Within DFT-r2SCAN, ordered TiSi₀.₇₅Ge₀.₂₅ (P2/m) (+1% (100) biaxial strain) is found to have a lattice constant a of 4.274 Å, a lattice constant b of 3.678 Å, a lattice constant c of 7.650 Å, a density of 4.819 g/cm³, a mean distance to the nearest neighbour of 2.640 Å and a shortest distance from Si to its first shell of neighbours of 2.617 Å.

TaMoSSe3 (P3m1) (+1% biaxial strain in the (0001) plane) was studied in PBE+D3(BJ), where its lattice constant a equals 3.354 Å, its lattice constant c equals 12.44 Å, its density equals 7.480 g/cm³, its mean distance to the nearest neighbour equals 2.524 Å, its shortest distance from Ta to its first shell of neighbours equals 2.465 Å and its longest distance from Ta to its first shell of neighbours equals 2.595 Å.

Within DFT-PBEsol, CrMoSb₄ (P2/m) (-1.5% (001) biaxial strain) is found to have a lattice constant a of 5.983 Å, a lattice constant b of 3.172 Å, a lattice constant c of 6.972 Å, a density of 7.970 g/cm³, a mean distance to the nearest neighbour of 2.669 Å and a shortest distance from Cr to its first shell of neighbours of 2.656 Å.

Within PBE+D3(BJ), WNbS₂Se₂ (P6̄m2) (+2% (0001) biaxial strain) is found to have a lattice constant a of 3.337 Å, a lattice constant c of 12.31 Å, a density of 6.974 g/cm³, a mean distance to the nearest neighbour of 2.513 Å, a shortest distance from W to its first shell of neighbours of 2.450 Å and a longest distance from W to its first shell of neighbours of 2.450 Å.

GdNiHg2Ga2 (Cmcm) was studied in PBE+U, where its lattice constant a equals 4.390 Å, its lattice constant b equals 15.96 Å and its lattice constant c equals 6.960 Å.

Within DFT-PBEsol, ordered Sr₀.₅Ca₀.₅TiO₃ (I4̄2m) is found to have a lattice constant a of 5.405 Å, a lattice constant c of 7.805 Å, a density of 4.652 g/cm³ and a mean distance to the nearest neighbour of 2.057 Å.

IrH₃ (R3̄c) was studied in DFT-PBE, where its lattice constant a equals 4.221 Å, its lattice constant c equals 10.85 Å, its density equals 11.62 g/cm³ and its mean distance to the nearest neighbour equals 1.725 Å.

Within DFT-PBEsol, InAuPdCo (F4̄3m) (external pressure of 4 GPa) is found to have a lattice constant a of 6.244 Å, a density of 13.02 g/cm³, a mean distance to the nearest neighbour of 2.704 Å and a mean distance from the Au site to its 8 nearest neighbours of 2.704 Å.

Na₂H₂OTe (Pm) was studied in DFT-PBEsol, where its lattice constant a equals 4.539 Å, its lattice constant b equals 4.682 Å, its lattice constant c equals 4.989 Å, its density equals 3.000 g/cm³, its mean distance to the nearest neighbour equals 1.666 Å and its β of the conventional cell equals 90.28 °.

Ta3Nb2VN6 (P-6) (-0.5% uniaxial strain along [0001]) was studied in DFT-PBE, where its lattice constant a equals 5.199 Å, its lattice constant c equals 5.731 Å, its density equals 10.69 g/cm³, its mean distance to the nearest neighbour equals 2.075 Å, its shortest distance from N to its first shell of neighbours equals 2.038 Å and its longest distance from N to its first shell of neighbours equals 2.172 Å.

CoAu2Cu (C2/m) was studied in DFT-PBEsol, where its lattice constant a equals 8.679 Å, its lattice constant b equals 2.757 Å, its lattice constant c equals 4.927 Å, its density equals 14.77 g/cm³, its mean distance to the nearest neighbour equals 2.667 Å and its β of the conventional cell equals 99.94 °.

ordered SrHf₀.₅Ti₀.₅O₃ (P4/mmm) was studied in DFT-PBEsol, where its lattice constant a equals 5.640 Å, its lattice constant c equals 4.019 Å, its density equals 6.463 g/cm³, its mean distance to the nearest neighbour equals 2.137 Å, its shortest distance from Sr to its first shell of neighbours equals 2.820 Å and its longest distance from Sr to its first shell of neighbours equals 2.831 Å.

Ga4TeSe2S (R3m) (+1.2% biaxial strain in the (0001) plane) was studied in PBE+D3(BJ), where its lattice constant a equals 3.859 Å, its lattice constant c equals 47.24 Å, its density equals 4.878 g/cm³, its mean distance to the nearest neighbour equals 2.477 Å, its shortest distance from Ga to its first shell of neighbours equals 2.427 Å and its longest distance from Ga to its first shell of neighbours equals 2.618 Å.

Mg₆As₃Bi (R3̄m) (-0.75% (0001) biaxial strain) was studied in DFT-PBEsol, where its lattice constant a equals 9.083 Å, its lattice constant c equals 10.39 Å, its density equals 3.890 g/cm³, its mean distance to the nearest neighbour equals 2.672 Å, its shortest distance from Bi to its first shell of neighbours equals 2.891 Å and its longest distance from Bi to its first shell of neighbours equals 2.891 Å.

Within r²SCAN+rVV10, AuO2 (Fmmm) is found to have a lattice constant a of 3.030 Å, a lattice constant b of 6.518 Å, a lattice constant c of 9.495 Å, a density of 8.110 g/cm³, a mean distance to the nearest neighbour of 1.958 Å and a shortest distance from O to its first shell of neighbours of 1.958 Å.

ordered KTa₀.₅Nb₀.₅O₃ (P4mm) (+1% (001) biaxial strain) was studied in DFT-PBE, where its lattice constant a equals 4.052 Å, its lattice constant c equals 8.132 Å, its density equals 5.574 g/cm³, its mean distance to the nearest neighbour equals 2.135 Å, its shortest distance from Nb to its first shell of neighbours equals 1.892 Å and its longest distance from Nb to its first shell of neighbours equals 2.170 Å.

Within DFT-PBE, AgCsO (I4/mmm) (+1% (001) biaxial strain) is found to have a lattice constant a of 10.52 Å, a lattice constant c of 6.251 Å, a density of 4.929 g/cm³, a mean distance to the nearest neighbour of 2.408 Å, a shortest distance from O to its first shell of neighbours of 2.074 Å and a longest distance from O to its first shell of neighbours of 2.074 Å. As measured, unstrained AgCsO (I4/mmm) has a = 10.243, c = 6.168 Å. As measured, unstrained AgCsO (KAgO type, I-4) has a density of 5.26 g/cm³ (X-ray density).

Within DFT-PBE, BCTSe (Ama2) (-1.6% (100) biaxial strain) is found to have a lattice constant a of 11.36 Å, a lattice constant b of 11.24 Å, a lattice constant c of 6.739 Å, a density of 5.396 g/cm³, a mean distance to the nearest neighbour of 2.577 Å and a shortest distance from Se to its first shell of neighbours of 2.436 Å. Measurements on BaCu2SnSe4 (Ama2) find a = 11.121, b = 11.237, c = 6.753 Å (298 K, diffraction, on the paper's own axes). Measurements on unstrained BaCu2SnSe4 (orthorhombic, Ama2) find a density of 5.555 g/cm³ (X-ray density).

ordered CdSe₀.₅Te₀.₅ (P3m1) (-1.5% (0001) biaxial strain) was studied in DFT-PBE, where its lattice constant a equals 4.464 Å, its lattice constant c equals 7.506 Å, its density equals 5.530 g/cm³, its mean distance to the nearest neighbour equals 2.720 Å, its shortest distance from Cd to its first shell of neighbours equals 2.680 Å and its longest distance from Cd to its first shell of neighbours equals 2.862 Å.

PbMgSSe (R3m) was studied in rev-vdW-DF2, where its lattice constant a equals 4.112 Å, its lattice constant c equals 24.35 Å, its density equals 4.785 g/cm³ and its mean distance to the nearest neighbour equals 2.612 Å.

FeMnBi₂O₆ (R3) (+2% (0001) biaxial strain) was studied in DFT-PBEsol, where its lattice constant a equals 5.601 Å, its lattice constant c equals 13.08 Å, its density equals 8.759 g/cm³, its mean distance to the nearest neighbour equals 2.034 Å, its shortest distance from O to its first shell of neighbours equals 1.936 Å and its longest distance from O to its first shell of neighbours equals 2.096 Å.

Within DFT-r2SCAN, MgZnHgTe3 (Imm2) (+2% biaxial strain in the (001) plane) is found to have a lattice constant a of 4.595 Å, a lattice constant b of 4.611 Å, a lattice constant c of 18.67 Å, a density of 5.651 g/cm³, a mean distance to the nearest neighbour of 2.751 Å and a shortest distance from Hg to its first shell of neighbours of 2.839 Å.

Within DFT-PBEsol, AuHf₂ (I4/mmm) (+0.75% (001) biaxial strain) is found to have a lattice constant a of 3.233 Å, a lattice constant c of 11.44 Å, a density of 15.38 g/cm³, a mean distance to the nearest neighbour of 2.942 Å, a shortest distance from Au to its first shell of neighbours of 2.942 Å and a longest distance from Au to its first shell of neighbours of 3.233 Å. Experiment gives unstrained AuHf2 (C11b, I4/mmm) a = 3.231, c = 11.606 Å.

SnIn₂AgAu₄ (Pmm2) (uniaxially strained by -0.75% along [100]) was studied in DFT-r2SCAN, where its lattice constant a equals 3.579 Å, its lattice constant b equals 4.333 Å, its lattice constant c equals 10.67 Å, its density equals 12.49 g/cm³, its mean distance to the nearest neighbour equals 2.807 Å and its shortest distance from Ag to its first shell of neighbours equals 2.843 Å.

SnHfS₄ (P3m1) (-1% (0001) biaxial strain) was studied in PBE+D3(BJ), where its lattice constant a equals 3.599 Å, its lattice constant c equals 11.74 Å, its density equals 5.367 g/cm³, its mean distance to the nearest neighbour equals 2.551 Å, its shortest distance from Hf to its first shell of neighbours equals 2.540 Å and its longest distance from Hf to its first shell of neighbours equals 2.541 Å.

1T-HfS2 (P-3m1) was studied in PBE+D3(BJ), where its lattice constant a equals 3.598 Å, its lattice constant c equals 5.755 Å, its density equals 6.243 g/cm³, its mean distance to the nearest neighbour equals 2.536 Å, its shortest distance from Hf to its first shell of neighbours equals 2.536 Å and its longest distance from Hf to its first shell of neighbours equals 2.536 Å. Measurements on it find a = 3.635 Å (CdI2 type) and a density of 6.03 g/cm³.

AlCu₂Ni (R3̄m) was studied in DFT-PBEsol, where its lattice constant a equals 2.609 Å, its lattice constant c equals 24.33 Å, its density equals 7.394 g/cm³ and its mean distance to the nearest neighbour equals 2.506 Å.

Within DFT-PBE, ordered Ga₀.₇₅Al₀.₂₅P₀.₇₅As₀.₂₅ (Amm2) is found to have a lattice constant a of 3.935 Å, a lattice constant b of 7.872 Å, a lattice constant c of 11.13 Å, a density of 3.892 g/cm³ and a mean distance to the nearest neighbour of 2.394 Å.

Within DFT-PBEsol, ordered Ta₀.₅Nb₀.₅Ru₃ (P4/mmm) is found to have a lattice constant a of 3.859 Å, a lattice constant c of 7.678 Å, a density of 12.78 g/cm³, a mean distance to the nearest neighbour of 2.722 Å, a shortest distance from Ru to its first shell of neighbours of 2.722 Å and a longest distance from Ru to its first shell of neighbours of 2.729 Å.

Within DFT-PBE, AlGaInN₃ (P3m1) is found to have a lattice constant a of 3.076 Å, a lattice constant c of 7.608 Å, a density of 6.752 g/cm³, a mean distance to the nearest neighbour of 2.144 Å, a shortest distance from In to its first shell of neighbours of 2.296 Å and a longest distance from In to its first shell of neighbours of 2.304 Å.

ordered YSc₀.₅In₀.₅N₂ (Cm) was studied in DFT-PBE, where its lattice constant a equals 11.15 Å, its lattice constant b equals 3.380 Å, its lattice constant c equals 5.839 Å, its density equals 6.020 g/cm³, its mean distance to the nearest neighbour equals 2.321 Å and its β of the conventional cell equals 99.24 °.

Within DFT-PBEsol, ScYN₂ (P4/mmm) is found to have a lattice constant a of 3.315 Å, a lattice constant c of 4.674 Å, a density of 5.232 g/cm³, a mean distance to the nearest neighbour of 2.337 Å, a shortest distance from N to its first shell of neighbours of 2.337 Å and a longest distance from N to its first shell of neighbours of 2.344 Å.